{"compound": "RbCuZnS2", "space_group": "Cmme", "method": "DFT (PBEsol)", "lattice constant a [Å]": 5.844, "lattice constant b [Å]": 13.22, "lattice constant c [Å]": 5.788, "density [g/cm³]": 4.136, "mean distance to the nearest neighbour [Å]": 2.432, "experiment": "RbCuZnS2 (tetragonal, I4/mmm): density = 4.34 g/cm³ (X-ray density)"}
{"compound": "AgCdGaSeTe2", "space_group": "Cc", "system": "+1.5% equibiaxial strain in (100)", "method": "hybrid DFT (HSE06)", "lattice constant a [Å]": 7.662, "lattice constant b [Å]": 13.29, "lattice constant c [Å]": 7.815, "density [g/cm³]": 5.597, "mean distance to the nearest neighbour [Å]": 2.593, "shortest distance from Cd to its first shell of neighbours [Å]": 2.704}
{"compound": "Mn3Ni2", "space_group": "P4/mmm", "method": "DFT (PBEsol)", "remark": "doubtful", "lattice constant a [Å]": 2.755, "lattice constant c [Å]": 15.28, "density [g/cm³]": 8.082, "mean distance to the nearest neighbour [Å]": 2.470}
{"compound": "MnP-type iridium monosilicide", "method": "DFT (r2SCAN)", "lattice constant a [Å]": 5.545, "lattice constant b [Å]": 3.269, "lattice constant c [Å]": 6.263, "density [g/cm³]": 12.89, "mean distance to the nearest neighbour [Å]": 2.409, "experiment": "a = 5.546 Å (powder, on the paper's own axes), density = 13.065 g/cm³ (X-ray)"}
{"compound": "CdO10V4", "space_group": "C2/m", "method": "PBE+U", "lattice constant a [Å]": 20.99, "lattice constant b [Å]": 3.707, "lattice constant c [Å]": 10.07, "β of the conventional cell [°]": 95.60}
{"compound": "HfZrSe2Te2", "space_group": "P-3m1", "method": "r2SCAN+rVV10", "lattice constant a [Å]": 3.878, "lattice constant c [Å]": 26.05, "density [g/cm³]": 6.682, "mean distance to the nearest neighbour [Å]": 2.751}
{"compound": "ordered Sn0.25Ge0.125Si0.625", "space_group": "Amm2", "method": "hybrid DFT (HSE06)", "lattice constant a [Å]": 4.055, "lattice constant b [Å]": 8.109, "lattice constant c [Å]": 11.55, "density [g/cm³]": 3.938, "mean distance to the nearest neighbour [Å]": 2.446}
{"compound": "calcium squarate (CaC4O4)", "space_group": "I41/amd", "method": "hybrid DFT (HSE06)", "lattice constant a [Å]": 6.937, "lattice constant c [Å]": 10.24, "density [g/cm³]": 2.050, "mean distance to the nearest neighbour [Å]": 1.367, "experiment": "a = 6.878, c = 10.201 Å (SrADC type, tetragonal, 300 K, X-ray diffraction)"}
{"compound": "SnGe3Se4", "space_group": "I4/mmm", "method": "DFT (r2SCAN)", "lattice constant a [Å]": 5.731, "lattice constant c [Å]": 11.44, "density [g/cm³]": 5.767, "mean distance to the nearest neighbour [Å]": 2.831}
{"compound": "Ga2In2S3Te", "space_group": "Pm", "method": "DFT (r2SCAN)", "lattice constant a [Å]": 4.932, "lattice constant b [Å]": 3.917, "lattice constant c [Å]": 10.40, "density [g/cm³]": 4.898, "mean distance to the nearest neighbour [Å]": 2.473, "β of the conventional cell [°]": 91.56}
{"compound": "Hf2MoCo6Al3", "space_group": "P4/mmm", "system": "+1.2% biaxial strain in the (001) plane", "method": "DFT (PBEsol)", "lattice constant a [Å]": 3.020, "lattice constant c [Å]": 17.28, "density [g/cm³]": 9.350, "mean distance to the nearest neighbour [Å]": 2.560, "shortest distance from Mo to its first shell of neighbours [Å]": 2.567, "longest distance from Mo to its first shell of neighbours [Å]": 3.020}
{"compound": "AuNi2Sn4", "space_group": "R-3m", "system": "at 2.5 GPa", "method": "DFT (r2SCAN)", "lattice constant a [Å]": 4.206, "lattice constant c [Å]": 26.42, "density [g/cm³]": 9.710, "mean distance to the nearest neighbour [Å]": 2.620, "mean distance from the Ni site to its 8 nearest neighbours [Å]": 2.639, "experiment": "AuNi2Sn4 (R-3m) at ambient pressure: a = 4.226 Å (diffraction)"}